Calculated properties

Mg4SSe3 in #221 was studied in r2SCAN, where its volume equals 19.7 Å^3/atom. hexagonal Ta2N in #162 was studied in TM, where its volume equals 13.3 Å^3/atom. Cs2AgTaSe4 in Fddd (+2% uniaxial strain along [010]) was studied in optPBE-vdW, where its volume equals 36.7 Å^3/atom. MgZn4O5 in #87 was studied in SevenNet-l3i5 (machine-learned potential), where its volume equals 10.1 Å^3/atom. Within HSE06, VSi2C3 in #156 is found to have a volume of 10.7 Å^3/atom. Pb3Sn2SeTe4 in #107 (+1.2% axial strain in the [100] direction) was studied in LDA, where its volume equals 30.6 Å^3/atom. Ru2Al3 in #139 (+2% axial strain in the [100] direction) was studied in PET-OMat-S (machine-learned potential), where its volume equals 13.9 Å^3/atom. In experiments on BaSnO3 (Pm-3m), the volume is 13.87 Å³/atom (diffraction). BaSnO3 in R-3 was studied in PBEsol, where its volume equals 16.0 Å^3/atom. Within PBEsol, Cd2SeTe in #31 is found to have a volume of 31.0 Å^3/atom. Within HSE06+D3(BJ), PtZr2S3Se3 in #156 is found to have a volume of 21.2 Å^3/atom. K6O2S in P-31m was studied in SCAN, where its volume equals 30.4 Å^3/atom. Within r2SCAN, Ba2MgAlBO6 in #160 is found to have a volume of 13.4 Å^3/atom. Within PET-MAD-S 1.6+D3(BJ) (machine-learned potential), Ga2BrCl in Amm2 (remark: doubtful: it relaxed to a cell whose proportions differ from the given one's by over 8%) is found to have a volume of 27.2 Å^3/atom. LaRuGe2 in #166 was studied in LDA, where its volume equals 19.4 Å^3/atom. Within r2SCAN+rVV10, Fe4Ni5 in #139 is found to have a volume of 11.1 Å^3/atom. In experiments on CeScSi (I4/mmm), the volume is 24.26 Å³/atom (diffraction). CeScSi in #139 was studied in MACE-MPA-0 (machine-learned potential), where its volume equals 23.5 Å^3/atom. Within PBEsol, K2BiIO6 in #225 is found to have a volume of 14.7 Å^3/atom. Within PBEsol, Cu2ZnSiS2Te2 in #5 (under biaxial strain of +1.5% in the (001) plane) is found to have a volume of 21.7 Å^3/atom. Ba2CN2BrI in Cm (at 3 GPa) was studied in SOGGA, where its volume equals 24.9 Å^3/atom. TiNbO4 in #119 was studied in HSE06, where its volume equals 12.4 Å^3/atom. Ga3NAs2 in #156 was studied in PBEsol, where its volume equals 18.7 Å^3/atom. ScHf2N in #65 was studied in PET-MAD-S 1.6 (machine-learned potential), where its volume equals 17.7 Å^3/atom. ScPdCuGe2 in I-4m2 was studied in SevenNet-l3i5 (machine-learned potential), where its volume equals 16.7 Å^3/atom. In5Al2P4As3 in R3m (+2.4% biaxial strain in the (0001) plane) was studied in GFN1-xTB (tight binding), where its volume equals 25.7 Å^3/atom. Within HSE06, Au2CdHfSe2Te2 in #42 is found to have a volume of 30.1 Å^3/atom. Cd7S2Se2Te3 in #12 was studied in HSE06, where its volume equals 24.5 Å^3/atom. TiCoGe in #194 was studied in LDA, where its volume equals 12.7 Å^3/atom. Within r2SCAN, Ti3PtN in #221 is found to have a volume of 13.6 Å^3/atom. In5NP2As2 in #160 (at 1 GPa) was studied in GFN1-xTB (tight binding), where its volume equals 24.5 Å^3/atom. InGa3AlSb5 in R3m was studied in PBEsol, where its volume equals 29.9 Å^3/atom. Sr2TiNbO6 in #87 (+3% axial strain in the [110] direction) was studied in PBEsol, where its volume equals 12.6 Å^3/atom. Within PBEsol, Zr3Ta6BC2 in #12 is found to have a volume of 16.1 Å^3/atom.